First-principles data

Calculations on CaTaNO2 (P4mm, no. 99) with hybrid DFT (HSE06) yield a volumetric mass density of 6.644 g/cm³, an average nearest-neighbor distance of 2.020 angstrom, a lattice parameter a of 3.852 angstrom, a unit cell dimension c of 4.497 angstrom and an average Ca-site bond length (12 nearest neighbors) of 2.890 angstrom.
With rev-vdW-DF2, we obtain for AlB2N3 (Cm, no. 8) (ε_[100] = -1%, uniaxial) a lowest q = 0 optical phonon frequency ν_opt (minus sign if imaginary) of 151.3 cm^-1, a mean κ_lat (T = 300 K) of 174.6 W/mK and a directionally averaged lattice thermal conductivity at 300 K without isotope scattering of 182.5 W/mK.
With PET-OMat-S (machine-learned potential), we obtain for NiCo2Ga3 intermetallic (P4/mmm, no. 123) (remark: without LO-TO splitting) a highest phonon wavenumber at q = 0 (without LO–TO splitting) of 234 cm^-1.
With MS2, we obtain for WMoRu2 (Cmmm) a DOS within ~0.2 eV of EF of 0.979 states/eV per atom and a Fermi-surface average of vF of 5.116 10⁵ m/s.
Calculations on barium zinc oxide (Cmcm, no. 63) (lattice parameters set to SrZnO2 values) with DD-r2SCANH yield a calculated Eg of 5.46 eV.
With MACE-MPA-0+D3(BJ) (machine-learned potential), we obtain for Be3Zn2O5 (R3m) a second-order elastic constant C44 of 31.94 GPa, a ν (Hill average) of 0.344, a longitudinal sound velocity vl (polycrystalline) of 7.420 km/s, a transverse sound velocity vt of the polycrystalline aggregate of 3.620 km/s and a Debye temperature from elastic wave velocities of 585.7 K.
Calculations on K2NiF4-type calcium orthosilicate ((100) in-plane biaxial strain of +2%) with MACE-MPA-0 (machine-learned potential) yield a V/N of 11.2 Å³/atom. Measurements on unstrained Ca2SiO4 (P21/c) find a volume of 12.38 Å³/atom (diffraction).
With DFT (r2SCAN), we obtain for AgPt5 intermetallic (C2/m, no. 12) a V/N of 15.5 Å³/atom.